Calculated properties

orthorhombic aluminium selenide (Imm2) was studied in DFT-HSE06, where its calculated Eg equals 2.50 eV. When Al2Se3 (wurtzite, P63mc) is measured, the band gap is 3.1 eV (298 K).
Within DD-r2SCANH, tetragonal potassium thallium tantalum selenide (K2TlTaSe4) (I-42m) is found to have a calculated Eg of 3.63 eV.
Within HSEsol, rhombohedral barium lutetium oxide (Ba3Lu4O9) (R3) is found to have a calculated Eg of 4.89 eV. When it is measured, the band gap is 5.64 eV (powder, diffuse reflectance).
Within WC, delafossite silver aluminum oxide (R-3m) (-2.25% uniaxial strain along [1-100]) is found to have a calculated Eg of 1.42 eV. In the lab, unstrained AgAlO2 (3-layer polytype, R-3m) shows a band gap of 3.2 eV (powder, diffuse reflectance).
Within DFT-HSE06, hexagonal BiSbSc2 (P63/mmc) (at 4 GPa) is found to have a calculated Eg of 0.00 eV.
Within HSEsol, Ir2Si (Fm-3m) is found to have a calculated Eg of 0.00 eV.
Within revM11, trigonal B2NP (P3m1) (at 16 GPa) is found to have a calculated Eg of 5.03 eV.
Within DFT-PBEsol, zincblende aluminium phosphide is found to have a calculated Eg of 1.45 eV. Experimentally, AlP (F-43m) has a band gap of 2.5 eV (300 K).
GaTe (Fmm2) was studied in HSE06+D3(BJ), where its calculated Eg equals 0.93 eV. In the lab, GaTe (layered, C2/m) shows a band gap of 1.66 eV (300 K).
triclinic barium selenide (Ba2Se3) (P-1) was studied in rVV10, where its calculated Eg equals 1.19 eV.
Within DFT-HSE06, monoclinic Al3InN3P (Pm) (-1.5% biaxial strain in the (001) plane) is found to have a calculated Eg of 0.67 eV.
ZrMo2O8 (C2/c) (+2% uniaxial strain along [100]) was studied in DFT-PBEsol, where its calculated Eg equals 2.94 eV.
tetragonal beryllium lithium bromide (BeLi2Br4) (I-42m) was studied in rSCAN, where its calculated Eg equals 5.73 eV.
Within DFT-HSE06, monoclinic BrGeI (C2/m) is found to have a calculated Eg of 2.72 eV.
K2SeS (P63mc) (+1.5% biaxial strain in the (0001) plane) was studied in revM06, where its calculated Eg equals 3.87 eV.
cubic intermetallic AuAl (P213) (on the lattice of PdAl) was studied in DFT-HSE06, where its calculated Eg equals 0.00 eV. Experiment gives unstrained AuAl (phase not stated) a band gap of 0 eV (metallic, no gap).